Q: What does MACE-MPA-0 (machine-learned potential) give for Ni2CuAl [I4/mmm]?
A: The VRH shear modulus G is 70.48 GPa, the Young's modulus (Voigt–Reuss–Hill average) is 184.9 GPa, the total energy with respect to the P4/mmm structure is 8.01 meV per atom, the polycrystalline Poisson's ratio ν (Hill average) is 0.312, the polycrystalline P-wave velocity is 5.904 km/s and the transverse wave speed c_T in a polycrystalline solid is 3.088 km/s.

Q: What does PBEsol give for LaSi2NbO8 [I-4m2]?
A: The calculated VBM–CBM gap is 2.37 eV.

Task: estimate the MS2 result for BaIr2As2 [I4/mmm].
Answer: density of electronic states g(E) within roughly 0.2 eV on either side of the Fermi level 0.547 states/eV per atom

Q: What does rVV10 give for Sn3S2Se2Te2 [P3m1]?
A: The cell volume per atom is 27.8 Å^3/atom.

Q: What does PET-OMAD-S (machine-learned potential) give for pilsenite (Bi4Te3) [R-3m]?
A: The second-order elastic constant C44 is 31.16 GPa, the polycrystalline Poisson's ratio ν (Hill average) is 0.306, the polycrystalline P-wave velocity is 2.546 km/s, the transverse wave speed c_T in a polycrystalline solid is 1.346 km/s and the Debye temperature from elastic constants is 138.8 K.

Q: What does HSE06 give for ScMnRhPt [F-43m]?
A: The minimum optical phonon frequency ω_min at the Γ point (imaginary modes negative) is 140.1 cm⁻¹.

Task: estimate the AM05 result for chalcopyrite silver gallium telluride.
Answer: calculated VBM–CBM gap 0.29 eV
When it is measured, the band gap is 1.36 eV.

Q: What does r2SCAN+rVV10 give for Mn3Mg2STe4 [R3m] (remark: not the ground state)?
A: The average electron effective mass is 0.17 m0.

Q: What does DD-RSH-CAM give for sulfur (S) [C222_1] (+1.5% biaxial (001) strain at constant perpendicular cell length) (remark: doubtful: the k-points may have missed a band edge, or a crossing of bands)?
A: The calculated smallest direct gap is 3.691 eV.

Task: estimate the r2SCAN result for ilmenite-type manganese metastannate [R-3] (remark: not the ground state).
Answer: net magnetization 1.00 μ_B/atom

Task: estimate the r2SCAN result for BaRuAs [P4/nmm].
Answer: ρλ figure of merit for c-axis transport 46.39 10⁻¹⁶ Ω m²

Task: estimate the LDA result for ZrMoSe3Te [P3m1].
Answer: density of electronic states g(E) within roughly 0.2 eV on either side of the Fermi level 0.413 states/eV per atom